First-principles data

1. In2 N4 Sc1 Y1 [C2/m]: r2SCAN unit cell dimension a 21.50 angstrom, b-axis length 3.327 angstrom, lattice parameter c 5.768 angstrom, lattice parameter β (conventional cell) 95.15 °
2. CdS (cadmium(II) sulfide) [R3m], (11-20) face, slab thickness = 8.2 Å: HSE06 electron affinity χ 3.91 eV [expt.: CdS (P63mc): electron affinity 4.5 eV (approximate value)]
3. Cd1 Mg1 Te3 Zn1(010) slab [Cm], slab thickness = 8.9 Å: HISS+SOC calculated min. direct gap 2.883 eV
4. Ga2 Si1 Ta5 [Fmmm], neutral antisite gallium on the silicon sublattice, supercell size: 32 atoms, reference: pure elements: BLYP (remark: doubtful: it includes the strain energy of another functional's geometry) ΔEf 0.79 eV
5. Mg2CdHgSe4 [P3m1], (11-20) surface, 10.7 Å film: N12 E_vac − E_VBM 5.40 eV
6. Cs1 I4 In2 Tl1 [P2/m], neutral indium-site vacancy (site 1 of 2), supercell size: 32 atoms, reference: pure elements: r2SCAN ΔEf 0.99 eV
7. In1 Pt1 Rh1 Sc1(100) slab [I-4m2], slab thickness = 12.8 Å: optB88-vdW electronic density of states near the Fermi level (within about 0.2 eV) 0.440 states/eV per atom
8. Ba1 In1 Rh2(10-10) slab [R-3m], slab thickness = 8.0 Å: PET-OMAD-S (machine-learned potential) specific surface energy 1.19 J/m^2
9. theta-aluminium oxide: evGW0@r2SCAN calculated width of the largest electronic gap close to EF 7.690 eV, calculated energy gap between occupied and unoccupied states 7.690 eV [expt.: band gap 7.4 eV (θ)]
10. TaWMo3N5 [P3m1], Nb substituting for W, 1 in 4: HSE06 (remark: doubtful: it includes the strain energy of another functional's geometry) substitutional energy -2.54 eV
11. K2N2Cl [C2/m]: PET-MAD-S 1.6 (machine-learned potential) E_form -1.03 eV atom⁻¹
12. Bi1 F2 Sr2, (101)-oriented slab, roughly 8 angstroms thick, using the ordered phase's crystallographic axes, outermost fluorine atoms replaced by hydrogen: HSE06 calculated electronic band gap 0.00 eV
13. Ag2 Co1 O6 Te1 Zn1 [C2]: PBEsol+SOC net magnetization 0.27 μB/atom
14. InCrO3 [Pnma]: HISS (remark: not the ground state) calculated electronic band gap 4.05 eV
15. In3 Pt2 [P-3m1], silver substituting for platinum, doped with 5.56% silver: r2SCAN unit cell dimension a 4.586 angstrom, lattice parameter c 5.554 angstrom, ⟨dNN⟩ (dopant site, 11-fold coordination) 2.940 angstrom, volume change per atom 0.592 %
16. Ca1 Ge1 Mg1 [P4/nmm], arsenic substituting for germanium, substitution level 1/8: r2SCAN unit cell dimension a 4.392 angstrom, lattice parameter c 7.315 angstrom, ⟨dNN⟩ (dopant site, 9-fold coordination) 3.042 angstrom, volume change per atom -0.304 %
17. wurtzite zinc(II) oxide, gold substituting for zinc, substitution level 1/18: HSE06 (remark: doubtful) calculated width of the largest electronic gap close to EF 1.214 eV [expt.: undoped ZnO (P63mc): band gap 3.2 eV (300 K)]
18. Ca4InSb [P4/mmm]: r2SCAN unit cell dimension a 5.346 angstrom, lattice parameter c 7.521 angstrom
19. BC8 elemental silicon: M06-SX calculated width of the largest electronic gap close to EF 0.293 eV, calculated energy gap between occupied and unoccupied states 0.293 eV [expt.: band gap 0.03 eV (far-infrared transmission)]
20. In3Sb2 [P-3m1], (10-10) surface, 8.5 Å film: MGGAC (remark: doubtful) E_vac − EF 4.54 eV
21. Cl3 F1 K2 V1 [Immm]: HSE06 (remark: not the ground state) volume per atom 23.9 Å³/atom
22. Ru9 Sb8 Zn7 [Fm-3m]: optB88-vdW electronic density of states near the Fermi level (within about 0.4 eV) 0.623 states/eV per atom
23. In3Ga2Sb5 [Cm], Si substituting for Ga, 1 in 6: LDA calculated energy gap between occupied and unoccupied states 0.000 eV
24. Ag1 Al1 Zr1(11-20) slab [P-6m2], slab thickness = 4.5 Å: r2SCAN E_vac − EF 4.22 eV
25. I3 Sc2 [C2/m], neutral iodine-site vacancy (site 1 of 3), 30-site supercell: rVV10 total spin moment ms of the cell 1 Bohr magnetons, highest spin magnetic moment among all atomic sites 0.226 Bohr magnetons
26. Ag8 Sn1 [I4/mmm]: optB88-vdW (remark: doubtful) electronic density of states near the Fermi level (within about 0.4 eV) 0.259 states/eV per atom
27. Cu1 Pd3 Se6 [R3]: PBEsol electronic density of states near the Fermi level (within about 0.4 eV) 0.432 states/eV per atom
28. B2 Co2 Hf1 [I4/mmm]: mBEEF electronic density of states near the Fermi level (within about 0.2 eV) 0.324 states/eV per atom
29. Rb2TeCl6 (rubidium hexachlorotellurate(IV)) [I4/m], antimony substituting for tellurium, substitution level 1/4: PBEsol total spin moment ms of the cell 1 Bohr magnetons, highest spin magnetic moment among all atomic sites 0.208 Bohr magnetons
30. In3 Ni2 [P-3m1], vanadium substituting for nickel, substitution level 1/12: r2SCAN+rVV10 (remark: doubtful: it includes the strain energy of another functional's geometry) substitutional energy 1.31 eV
31. Ca1 Mo1 N4 Sr2 [Pmn21], neutral antisite calcium on the strontium sublattice, 32-site supercell: r2SCAN calculated width of the largest electronic gap close to EF 2.509 eV, calculated energy gap between occupied and unoccupied states 2.509 eV
32. Br2 I1 Ti1 [Ama2]: r2SCAN+D3(BJ) volume per atom 30.8 Å³/atom